Compound  Space group  Case  Method  Remark  V/N [Å³/atom]  measured
BaAl₂SnO₆  R32, rhombohedral  -  PBEsol  -  11  -
PbZrS₃  Pnma, orthorhombic  ε_biax = -1.2% in the (010) plane  PBE  -  25  unstrained PbZrS3 (Pnma): volume = 23.63 Å³/atom (diffraction)
TaMoCo₃Ni₃  Pm, monoclinic  -  PBEsol  -  11  -
NaInCl4  P3m1  -  PBE+D3(BJ)  -  24  -
CdZn₅P₄  P4̄2m, tetragonal  -  PET-OMat-S (machine-learned potential)  -  20  -
ZrTiO₄  I4̄m2, tetragonal  -  PET-OMat-S (machine-learned potential)  -  13  -
D023 Pd₃Tl  -  ε_biax = +0.5% in the (110) plane  MS2  -  16  -
diamond-cubic Ge  Fd3̄m, cubic  -  GFN1-xTB (tight binding)  -  24  volume = 22.64 Å³/atom (298 K, diffraction)
LaHfNO₂  Pmma, orthorhombic  -  SevenNet-l3i5 (machine-learned potential)  -  14  -
Hf2Zr2SnS10  P-3m1  +1.5% biaxial strain in the (0001) plane  PET-OMAD-S+D3(BJ) (machine-learned potential)  -  21  -
tetragonal perovskite SrNbO₃  I4/mcm, tetragonal  under 2.5 GPa  r²SCAN  -  13  SrNbO3 (Pnma) at ambient pressure: volume = 13.07 Å³/atom (diffraction)
W₃MoO₁₂  Cmmm, orthorhombic  -  PBE  -  14  -
InGaAs₂  Cm, monoclinic  ordered Cm structure with 61% unlike-atom pairs  PET-MAD-S 1.6+D3(BJ) (machine-learned potential)  -  25  -
AlNbO₄  P4̄m2, tetragonal  under 10 GPa  vdW-DF  -  10  -
Eu₃Ag₆Pb₅  Pmmn, orthorhombic  -  PBE+U  -  27  -
chalcopyrite ZnGeAs2  I-42d  -  PBE+D3  -  23  volume = 22.40 Å³/atom (diffraction)
NbMoTe3  P21/m  -  PET-MAD-S 1.6 (machine-learned potential)  -  25  -
Ba₂FeTaO₆  P4/mmm, tetragonal  ε_[110] = -1.5%, uniaxial  PBEsol  not the ground state  13  -
SnSi₃O₈  C2, monoclinic  under 5 GPa  SevenNet-0+D3(BJ) (machine-learned potential)  -  12  -
zinc-blende InAs  F4̄3m, cubic  ε_[111] = -0.75%, uniaxial  PBEsol  -  28  unstrained InAs (F-43m): volume = 27.79 Å³/atom (diffraction)
hexagonal WO3  P6/mmm  at 1.5 GPa  MACE-MPA-0 (machine-learned potential)  -  16  WO3 (P6/mmm) at ambient pressure: volume = 14.99 Å³/atom (diffraction)
Rb₂AuSbI₆  P4/mmm, tetragonal  -  MACE-MPA-0 (machine-learned potential)  -  45  -
Ag₂TaNbO₆  Cm, monoclinic  -  MACE-MPA-0 (machine-learned potential)  doubtful  13  -
KRbAl₂Ge₂O₈  P3, trigonal  -  SevenNet-0 (machine-learned potential)  -  16  -
HfCo₂Si₂  I4/mmm, tetragonal  -  PET-OMat-S (machine-learned potential)  -  13  -
GePbCSn  P3m1  -  PBEsol  -  22  -
Ta₂Mo₂SeTe₇  Pm, monoclinic  ε_biax = +2.25% in the (001) plane  rVV10  -  27  -
AuInNF  R3m, rhombohedral  -  PBE+D3(BJ)  -  15  -
Al₃BAs₄  R3m, rhombohedral  -  SevenNet-l3i5 (machine-learned potential)  -  21  -
Au₂ZnSnO₄  P3̄m1, trigonal  -  MACE-MPA-0 (machine-learned potential)  -  15  -
KLaSnRuO₆  F4̄3m, cubic  -  MACE-MPA-0 (machine-learned potential)  -  13  -
TaWMoP3  P3m1  -  LDA  -  14  -